Simulation summary

We ran DFT (PBE) on FeCoPd2 (F-43m) and found that its density is 9.835 g/cm³, its mean distance to the nearest neighbour is 2.619 Å, its lattice constant a is 6.048 Å and its mean distance from the Pd site to its 8 nearest neighbours is 2.619 Å.
We ran r2SCAN meta-GGA on 3C-SiC and found that its elastic constant C44 is 263.2 GPa, its Poisson's ratio (Hill average) is 0.154, its Vickers hardness (empirical estimate) is 30.88 GPa, its longitudinal speed of sound in a polycrystal is 12.45 km/s, its transverse speed of sound in a polycrystal is 7.965 km/s and its elastic Debye temperature is 1196 K. Measurements on it find a C44 of 236 GPa, a Poisson's ratio of 0.19 (β), a Vickers hardness of 2500 kgf/mm² (β, pressureless-sintered dense commercial ceramic), a longitudinal speed of sound of 11.2 km/s (cubic) and a Debye temperature of 1200 K (3C). Measurements on SiC (phase not stated) find a transverse speed of sound of 7.22 km/s (ceramic, sintered, high density plate, ultrasound).
We ran DFT-LDA on Si2CGe (P3m1) and found that its density of states within about 0.4 eV of the Fermi level is 0.188 states/eV per atom.
We ran DFT (PBE) on In4Ga2P5As (Pm) and found that its lattice constant a is 5.847 Å, its lattice constant b is 4.124 Å, its lattice constant c is 12.42 Å, its density is 4.595 g/cm³, its mean distance to the nearest neighbour is 2.482 Å and its β of the conventional cell is 90.06 °.
We ran DFT (PBEsol) on ordered Mg0.1Cd0.1Zn0.8O (P3m1) and found that its formation energy is -1.55 eV/atom.
We ran DFT (PBE) on ordered In0.75Al0.125Ga0.125S (Amm2) and found that its computed band gap is 0.99 eV.
When a sheet of NbMoSe4 (+1.6% biaxial strain in its plane) is calculated with LDA (VWN), the density of states within about 0.2 eV of the Fermi level is 0.605 states/eV per atom.
We ran PBE+D3 on Mg3Sb2 (P-3m1) and found that its volume is 25.8 Å³/atom. In the lab, Mg3Sb2 (P-3m1) shows a volume of 26.18 Å³/atom (diffraction).